Computed values

crystal & space group & system & theory & remark & calculated band gap [eV] & measured \\
\hline
MgNi2Sn & Fm-3m & - & LDA & - & 0.00 & - \\
MgCdF4 & Cmmm & -0.5% biaxial strain in the (001) plane & PBE & - & 4.08 & - \\
Ba2Sb & I4/mmm & - & PBE & - & 0.00 & - \\
berthierite (FeSb2S4) & Pnma & at 8 GPa & r²SCAN & - & 0.49 & - \\
SiGe & Pmma & - & GW (G0W0@PBE) & - & 0.82 & Si0.5Ge0.5 (alloy, amorphous): optical gap 1.45 eV (film, hydrogenated a-Si,Ge:H, about 50 at.% Ge, glow discharge, Tauc plot) \\
Al1 Ga2 In2 Sb5 & Imm2 & (001) in-plane biaxial strain of -1.5% & PBE+D3(BJ) & doubtful: so small a gap may close between the k-points & 0.09 & - \\
rock-salt TiC & Fm-3m & uniaxial strain ∥ [001]: -2% & PBEsol & - & 0.00 & - \\
Ge2SbInTe5 & P3m1 & - & HSE06 & - & 0.45 & - \\
Al1 Ga1 In1 Sb3 & P3m1 & (0001) in-plane biaxial strain of +1.5% & PBE0 & - & 0.00 & - \\
Li2MnN2 & P-3m1 & - & r²SCAN & - & 1.19 & - \\
Al1 B3 Sb4 & Pmm2 & under 1 GPa pressure & SCAN & - & 0.00 & - \\
In6 S5 Te1 & - & sheet, uniaxially strained by -0.75% along a shortest lattice vector & PBEsol & - & 1.90 & - \\
Mg1 O3 Zn2 & C2/m & C2/m ordering, 50% unlike pairs & HSE06@PBE & - & 3.47 & Mg1 O3 Zn2 (alloy, P63mc): band gap 3.99 eV (film, optical transmission) \\
Br1 Cl2 Na3 & P-6m2 & - & GW (G0W0@PBE) & - & 6.47 & - \\
Al1 B1 N2 & P3m1 & - & r²SCAN+rVV10 & - & 0.88 & - \\
PdPtSn8 & C222 & - & LDA & - & 0.00 & - \\
Hf1 O4 Sn1 & P-4m2 & - & mBJ & - & 3.03 & - \\
Ge2 Sc2 Te5 & P-3m1 & P-3m1 ordering, 14% unlike pairs & HSE06 & - & 0.00 & - \\
CaTiO3 & Amm2 & - & HSE06 & - & 3.76 & CaTiO3 (Pnma): band gap 3.5 eV (powder) \\
Hf1 S5 Se1 Sn2 & - & sheet, biaxially strained in plane by +2.4% & GLLB-SC & - & 1.57 & - \\
Cd1 Mg2 O4 Zn1 & P4/mmm & (001) in-plane biaxial strain of +1.5% & PBEsol & - & 0.00 & - \\
C5 Mo1 Nb2 Ti2 & R-3m & - & PBE & - & 0.00 & - \\
ordered Ga$_{0.875}$Al$_{0.125}$Sb & P3m1 & - & HSE06@PBE & - & 0.71 & - \\
GeSi3 & P3m1 & +1% biaxial strain in the (10-10) plane & GW (G0W0@PBE) & - & 0.76 & - \\
ordered Ge$_{0.5}$Si$_{0.5}$O$_2$ & Pc & +1.5% [010] uniaxial strain, lateral dimensions fixed & HSE06@PBE & - & 6.08 & - \\
1T-HfSe2 & P-3m1 & - & PBE+D3(BJ) & - & 0.27 & band gap 1.13 eV (n-type) \\
ZrSnTe4 & - & sheet, +1.6% uniaxial strain along a shortest lattice vector & PBE & - & 0.00 & - \\
Au4 Cd1 K2 S4 & Ibam & - & PBE & - & 2.04 & Au4 Cd1 K2 S4 (orthorhombic): band gap 2.79 eV \\
Al2 In5 P5 Sb2 & R3m & with the lattice vectors of In$_5$Al$_2$As$_5$Sb$_2$ & TPSS & - & 0.00 & - \\
TaNb2S6 & - & sheet, on the lattice of TaNb2Se6 & PBE & - & 0.00 & - \\
ordered Hf$_{0.5}$Ti$_{0.5}$Si$_2$ & Amm2 & - & PBEsol+SOC & - & 0.00 & - \\
S2 Se1 Zn3 & Cc & - & HSE06@PBE & - & 3.21 & - \\